Computed values

At the DD-RSH-CAM level, chromium substituting for niobium in Nb2O5 in C2/m (site fraction 1/8) shows a theoretical largest gap near E_F of 4.535 eV, a theoretical ε(lowest unoccupied) − ε(highest occupied) of 4.535 eV, a total spin magnetic moment of the cell of 1 μB and a largest local spin magnetic moment μ_spin of 1.343 μB. In the lab, undoped Nb2O5 (amorphous) shows a band gap of 3.4 eV. According to HSE06 hybrid DFT, ordered In0.375Al0.625N in Cm has a theoretical largest gap near E_F of 2.833 eV and a theoretical ε(lowest unoccupied) − ε(highest occupied) of 2.833 eV. According to DFT (PBEsol), a neutral tellurium vacancy (site 1 of 2) in BeZnTe2 in Pmc2_1 (periodic cell with 32 atoms) has a theoretical largest gap near E_F of 1.635 eV and a theoretical ε(lowest unoccupied) − ε(highest occupied) of 1.635 eV. At the HSE06 hybrid DFT level, antimony substituting for tin in ZnIn2SnO6 in R3 (site fraction 1/7) shows a theoretical largest gap near E_F of 2.742 eV and a theoretical ε(lowest unoccupied) − ε(highest occupied) of 0.000 eV. According to ωB97X, Ca substituting for Y in YF3 in P-3c1 (1 in 6) has a theoretical largest gap near E_F of 10.64 eV, a theoretical ε(lowest unoccupied) − ε(highest occupied) of 4.473 eV, a total spin magnetic moment of the cell of 1 μB and a largest local spin magnetic moment μ_spin of 0.284 μB. At the DFT (PBEsol) level, In2Al4P3As3 in P3m1 shows a theoretical largest gap near E_F of 0.908 eV and a theoretical ε(lowest unoccupied) − ε(highest occupied) of 0.908 eV. At the HSE06 hybrid DFT level, chromium substituting for zinc (site 3 of 3) in 6H-ZnS (site fraction 1/18) (remark: doubtful) shows a theoretical largest gap near E_F of 1.658 eV. Experimentally, undoped ZnS (6H, P63mc) has a band gap of 3.84 eV. At the r2SCAN meta-GGA level, neutral interstitial hydrogen in Y2ScN3 in Cmc2_1 (periodic cell with 36 atoms) shows a theoretical largest gap near E_F of 1.075 eV and a theoretical ε(lowest unoccupied) − ε(highest occupied) of 0.000 eV. According to PBE0, a neutral Se vacancy (site 1 of 2) in Ba3SSe2 in C2/c (36-atom cell) (remark: doubtful: a hybrid seldom loses a moment, so this one has probably kept a false state from its start) has a theoretical largest gap near E_F of 2.792 eV, a total spin magnetic moment of the cell of 0.000 μB and a largest local spin magnetic moment μ_spin of 0.000 μB. At the v2-sregTM level, a neutral phosphorus vacancy in Na2Li2SrP2 in R-3m (periodic cell with 49 atoms) (remark: doubtful) shows a theoretical largest gap near E_F of 0.808 eV. At the r2SCAN meta-GGA level, a neutral zinc vacancy (site 2 of 2) in BeHg3Zn2Te6 in Cm (periodic cell with 36 atoms) shows a theoretical largest gap near E_F of 0.753 eV and a theoretical ε(lowest unoccupied) − ε(highest occupied) of 0.000 eV. According to HSE06 hybrid DFT, a neutral F interstitial in NaSr3Be3B3O9F4 in R3m (46-atom cell) has a theoretical largest gap near E_F of 4.937 eV, a theoretical ε(lowest unoccupied) − ε(highest occupied) of 1.957 eV, a total spin magnetic moment of the cell of 1 μB and a largest local spin magnetic moment μ_spin of 0.376 μB. According to r2SCAN meta-GGA, ordered Mg0.75Zn0.25S in P-43m has a theoretical largest gap near E_F of 3.578 eV and a theoretical ε(lowest unoccupied) − ε(highest occupied) of 3.578 eV. At the HSE06 hybrid DFT level, bismuth substituting for selenium in AgIn2PSe2 in I-4m2 (site fraction 1/10) shows a theoretical largest gap near E_F of 0.515 eV, a theoretical ε(lowest unoccupied) − ε(highest occupied) of 0.515 eV, a total spin magnetic moment of the cell of 1 μB and a largest local spin magnetic moment μ_spin of 0.316 μB. According to HSE06 hybrid DFT, a neutral As-on-In antisite in InAl3As4 in I212121 (32-atom cell) has a theoretical largest gap near E_F of 0.327 eV and a theoretical ε(lowest unoccupied) − ε(highest occupied) of 0.327 eV. At the r2SCAN meta-GGA level, silicon substituting for phosphorus in Rb4CdP2 in R-3m (site fraction 1/8) shows a theoretical largest gap near E_F of 0.435 eV and a theoretical ε(lowest unoccupied) − ε(highest occupied) of 0.000 eV. According to B3LYP, AuCoO2 in R-3m has a theoretical largest gap near E_F of 1.733 eV and a theoretical ε(lowest unoccupied) − ε(highest occupied) of 1.733 eV. At the HSE06 hybrid DFT level, Zn substituting for Hg (next to 4 Se) in CdHg4SSe4 in F222 (1 in 12) shows a theoretical largest gap near E_F of 0.353 eV and a theoretical ε(lowest unoccupied) − ε(highest occupied) of 0.353 eV. According to HSE06 hybrid DFT, InGa2Sb3 in P3m1 has a theoretical largest gap near E_F of 0.219 eV and a theoretical ε(lowest unoccupied) − ε(highest occupied) of 0.219 eV. According to DFT (PBEsol), cadmium substituting for sodium (site 2 of 2) in ordered Na0.75Li0.25I in Cmmm (site fraction 1/12) has a theoretical largest gap near E_F of 2.180 eV and a theoretical ε(lowest unoccupied) − ε(highest occupied) of 0.000 eV. At the DD-r²SCANH level, palladium substituting for sulfur in GaS in R-3m (site fraction 1/14) shows a theoretical largest gap near E_F of 2.516 eV and a theoretical ε(lowest unoccupied) − ε(highest occupied) of 2.516 eV. In the lab, GaS (3-layer polytype, R-3m) shows a band gap of 2.55 eV (film, room-temperature photoluminescence). According to DFT-LDA, arsenic substituting for selenium (site 2 of 3) in WMoSe3Te in Pmm2 (site fraction 1/12) has a theoretical largest gap near E_F of 0.521 eV and a theoretical ε(lowest unoccupied) − ε(highest occupied) of 0.000 eV. According to r²SCANh, a neutral sulfur antisite on the silicon site in Ba2SiS4 in P2_1/m (periodic cell with 28 atoms) has a theoretical largest gap near E_F of 2.047 eV and a theoretical ε(lowest unoccupied) − ε(highest occupied) of 2.047 eV. At the HISS level, a neutral cadmium antisite on the magnesium site in ordered Mg0.5Cd0.5S in Pmc2_1 (periodic cell with 32 atoms) shows a theoretical largest gap near E_F of 3.634 eV and a theoretical ε(lowest unoccupied) − ε(highest occupied) of 3.634 eV.